Crystal	Space group	System	Functional	Remark	Result	lab value
monoclinic Ba1 O8 P2 Si1	C2/m	praseodymium-for-barium substitution	r2SCAN with HSE06 band edges	4f levels left out	transition level above valence band (+1/0) 5.47 eV; transition level below conduction band (+1/0) 1.92 eV; transition level above valence band (0/-1) 6.27 eV; transition level below conduction band (0/-1) 1.13 eV; transition level above valence band (-1/-2) 6.61 eV; transition level below conduction band (-1/-2) 0.79 eV	-
rhombohedral Pt3 Te8	R-3	-	r2SCAN+rVV10	-	lowest plasmon 18.27 eV	-
hexagonal Co3 Pd1 Sc2	P63/mmc	-	r2SCAN+SOC	-	magnetic anisotropy constant 0.18 MJ/m³; magnetic anisotropy energy 0.033 meV per magnetic atom; magnetic anisotropy field 1.0 T; magnetic hardness parameter 1.07; bound on the energy product 39 kJ/m³	-
Al0.125Ga0.875N/In0.1875Al0.8125N heterojunction, (0001) orientation, at the in-plane lattice constant of GaN	-	-	HSE06+SOC	this method failed a lab check: barrier for holes	hole barrier from the first layer into the second 0.288 eV	-
orthorhombic K1 O6 S1 V1	P212121	-	DFT-r2SCAN	-	rms displacement along one axis at 0 K (K) 0.067 Å; rms displacement along one axis at 0 K (V) 0.043 Å; rms displacement along one axis at 0 K (S) 0.047 Å; rms displacement along one axis at 0 K (O) 0.066 Å	-
rhombohedral Ir2 Y3	R-3c	-	DFT-r2SCAN	-	field gradient Vzz (Ir) -18.7 ×10²¹ V/m²; field gradient's asymmetry (Ir) 0.00; quadrupole coupling size (Ir) 370 MHz; highest NQR line (Ir) 185 MHz	-
monoclinic Au1 Ba2 Ga1	P21/m	197Au Mössbauer spectrum	DFT-r2SCAN	-	quadrupole splitting (Au) -4.42 mm/s; field gradient Vzz (Au) -41.5 ×10²¹ V/m²; field gradient's asymmetry (Au) 0.16	-
tetragonal Ga2 Ir2 Li2 Ta1 Ti1	P-4m2	193Ir Mössbauer spectrum	DFT-r2SCAN	-	quadrupole splitting (Ir) 0.64 mm/s; field gradient Vzz (Ir) 3.83 ×10²¹ V/m²; field gradient's asymmetry (Ir) 0.73	-
Mn2AuGa	P4/mmm	197Au Mössbauer spectrum	DFT-r2SCAN	-	quadrupole splitting (Au) 0.30 mm/s; field gradient Vzz (Au) 2.84 ×10²¹ V/m²; field gradient's asymmetry (Au) 0.18	-
rhombohedral LaAlO3	-	oxygen vacancy	PBE0	-	transition level above valence band (+2/+1) 3.91 eV; transition level above valence band (+1/0) 4.30 eV	-
Ba4AgIn	P4/mmm	-	DFT-r2SCAN	-	field gradient's asymmetry (Ag) 0.00; field gradient's asymmetry (In) 0.00	-
monoclinic Cu1 F1 Na1 O4 S1	C2/c	-	DFT-r2SCAN	-	rms displacement at 298 K (Na, a) 0.227 Å; rms displacement at 298 K (Na, b) 0.101 Å; rms displacement at 298 K (Na, c) 0.355 Å; rms displacement at 298 K (Cu, a) 0.120 Å; rms displacement at 298 K (Cu, b) 0.091 Å; rms displacement at 298 K (Cu, c) 0.079 Å	-
orthorhombic Au1 Ga4 Pt1 Sr2	Amm2	197Au Mössbauer spectrum	DFT-r2SCAN	-	quadrupole splitting (Au) -1.30 mm/s; field gradient Vzz (Au) -10.8 ×10²¹ V/m²; field gradient's asymmetry (Au) 0.93	-
Au3NbTe4	P-43m	Ba on Au's site, in the growth that favours it most	r2SCAN+rVV10 with HSE06 band edges	further charges may be stable	formation energy with Fermi level at valence band top (charge -1) 3.94 eV	-
TaTi/a-SiO2 interface	-	-	DFT-r2SCAN	a learned potential made the glass; the effective work function missed its lab check	unrelaxed work of separation 2.878 J/m²	-
orthorhombic Co1 Rh2 Ru1	Pmmm	-	r2SCAN+SOC	-	magnetic anisotropy constant 0.34 MJ/m³; magnetic anisotropy energy 0.11 meV per magnetic atom	-
NiAs-type BaO	P63/mmc	fluorine-for-oxygen substitution, in the growth limit that most favours this defect	r2SCAN with HSE06 band edges	further charges may be stable	formation energy with Fermi level in mid gap -1.18 eV	-
tetragonal Ga1 Ir1 Rh1 Zr1	I-4m2	193Ir Mössbauer spectrum	DFT-r2SCAN	-	quadrupole splitting (Ir) 1.42 mm/s; field gradient Vzz (Ir) 9.21 ×10²¹ V/m²; field gradient's asymmetry (Ir) 0.00	-
tetragonal Ag4 Au4 Ga1	I4/mmm	-	DFT-r2SCAN	-	field gradient Vzz (Au) -2.90 ×10²¹ V/m²; field gradient's asymmetry (Au) 0.66; quadrupole coupling size (Au) 38.4 MHz; highest NQR line (Au) 20.5 MHz	-
tetragonal B1 Ir1 La1 Rh2	P4/mmm	-	DFT-r2SCAN	-	field gradient Vzz (Ir) -24.0 ×10²¹ V/m²; field gradient's asymmetry (Ir) 0.00; quadrupole coupling size (Ir) 473 MHz; highest NQR line (Ir) 236 MHz	-
rhombohedral Cr3 Na4 Se8 V1	R-3m	-	r2SCAN shifted to the HSE06 gap	-	onset of direct absorption at 10 per μm 1.73 eV	-
tetragonal Cu2 Si2 U1	I4/mmm	-	DFT-r2SCAN	-	field gradient Vzz (Cu) -1.44 ×10²¹ V/m²; field gradient's asymmetry (Cu) 0.00; quadrupole coupling size (Cu) 7.66 MHz; highest NQR line (Cu) 3.83 MHz; field gradient Vzz (Si) 2.77 ×10²¹ V/m²; field gradient's asymmetry (Si) 0.00	-
Yb3Ge5 contact on Ge(100)	-	-	DFT-r2SCAN	-	interface energy 0.61 J/m²	-
hexagonal Sn3 Zr5	P63/mcm	-	MS2	-	formation energy -0.69 eV/atom	formation enthalpy -569.6 kJ/mol (direct synthesis calorimetry)
hexagonal Al3 Au1 Co2 Zr3	P-62m	-	DFT-r2SCAN	-	field gradient Vzz (Au) 27.9 ×10²¹ V/m²; field gradient's asymmetry (Au) 0.00; quadrupole coupling size (Au) 369 MHz; highest NQR line (Au) 185 MHz	-
monoclinic Ba1 O8 P2 Pa1	C2/c	-	DFT-r2SCAN	-	computed band gap with spin-orbit coupling 0.96 eV	-
triclinic Bi1 Cu1 Ir1 O5	P-1	-	r2SCAN+U	-	magnetic moment 0.00 μB/atom	-
tetragonal La5 Li5 N12 Si4	P-4b2	oxygen-for-nitrogen substitution, 8i site at (0.03, 0.33, 0.81), under the growth conditions most favorable for the defect	r2SCAN with HSE06 band edges	further charges may be stable	formation energy with Fermi level in mid gap -0.30 eV	-
monoclinic Au4 Mn1 Pd1	C2/m	-	DFT-r2SCAN	-	field gradient's asymmetry (Mn) 0.18	-
tetragonal Fe1 Pd4	I4/m	-	r2SCAN+SOC	-	orbital moments (spins along c, Fe) 0.067 μB; orbital moments (spins along c, Pd) 0.035 μB; orbital moments (spins along a, Fe) 0.067 μB	-
Cs2HoNp3O12	R-3m	-	DFT-r2SCAN	-	formation energy with spin-orbit coupling -3.023 eV/atom	-
monoclinic Ba1 F2 O5 Te1 W1	P21/c	sulfur-for-fluorine substitution, 4e position (0.0, 0.67, 0.97), grown under conditions most conducive to this defect	r2SCAN with HSE06 band edges	further charges may be stable	formation energy with Fermi level at valence band top (charge +2) 0.33 eV	-